DFT results

| Crystal | Space group | System | Theory | Remark | Result | expt. |
|---|---|---|---|---|---|---|
| Ca2Pt4Zn3Sn | P-4m2, tetragonal | - | hybrid DFT (HSE06) | - | density of states within about 0.4 eV of the Fermi level 0.303 states/eV per atom | - |
| Ca2Rh3Zn | R-3m, rhombohedral | Li_Zn defect, 1/4 substitution | hybrid DFT (HSE06) | - | density of states within about 0.4 eV of the Fermi level 0.459 states/eV per atom | - |
| GaSb (1 0 0) | I-4m2, tetragonal | film thickness 5.5 Å | vdW-DF3-opt2 | doubtful | density of states within about 0.2 eV of the Fermi level 0.407 states/eV per atom | - |
| Fe2Hf3Si4 | C2/m, monoclinic | - | DFT (PBEsol) | - | density of states within about 0.2 eV of the Fermi level 0.492 states/eV per atom; shear modulus (Hill average) 105.4 GPa; Young's modulus (Hill average) 264.3 GPa; Poisson's ratio (Hill average) 0.254; longitudinal speed of sound in a polycrystal 5.792 km/s; transverse speed of sound in a polycrystal 3.327 km/s | - |
| post-perovskite MnGeO3 | - | V_Ge^0 defect, vs. pure elements, 30 atoms/cell | DFT (PBEsol) | not the ground state; doubtful: two programs disagree under PBEsol | defect formation energy 1.39 eV | - |
| Mg2Zn3SSe4 (0 1 0) | Cm, monoclinic | film thickness 8.1 Å | DFT (PBEsol) | - | surface energy 0.45 J/m² | - |
| Th3P4-type U3Sb4 | - | - | MS0 | doubtful: the moment doesn't fit the electron count, so bands are partly filled on this k-mesh | largest spin moment on one atom 2.079 μB | ordered moment = 2.36 μB (Th3P4 type, for U, U5-6 sites, net moment along [001]) |
| YNiP2 (1 0 0) | I-4m2, tetragonal | film thickness 5.7 Å | OFR2 | - | work function 3.81 eV | - |
| Al2GeS (1 1 0) | I-42d, tetragonal | film thickness 5.9 Å | WC | doubtful: it includes the strain energy of another functional's geometry | surface energy 0.75 J/m² | - |
| Ba2MgP2 | Cmc2_1, orthorhombic | - | WC | doubtful: it includes the strain energy of another functional's geometry | energy of formation -1.12 eV per atom | - |
| Zr5Pb3Se | P6_3/mcm, hexagonal | V_Se^0 defect, 36-atom supercell | hybrid DFT (HSE06) | - | density of states within about 0.4 eV of the Fermi level 0.402 states/eV per atom | - |
| HfSe2 | C2/m | - | AK13 | - | hole mass (harmonic mean over directions) 0.368 m_e | - |
| BaPtGa3 | I4mm, tetragonal | V_Ga^0 defect (4-fold site), vs. pure elements, 25 atoms/cell | hybrid DFT (HSE06) | doubtful: it includes the strain energy of another functional's geometry | defect formation energy 1.39 eV | - |
| Ag2CdSiS4 | Pmn21 | Bi substituting for Si, 1 in 4 | hybrid DFT (HSE06) | - | computed widest gap near the Fermi level 1.257 eV; computed gap between filled and empty levels 0.656 eV; net spin moment of the cell 1 μB; largest spin moment on one atom 0.190 μB | undoped Ag2CdSiS4 (Pmn21): band gap = 2.56 eV (powder, diffuse reflectance) |
| HfNbInC | P-3m1, trigonal | Nb_i^0 defect, 32-atom supercell | DFT (r2SCAN) | - | density of states within about 0.4 eV of the Fermi level 0.397 states/eV per atom | - |
| NaSeAsS | Cc, monoclinic | S_Se^0 defect, vs. pure elements, 32 atoms/cell | DFT (r2SCAN) | - | defect formation energy -0.10 eV | - |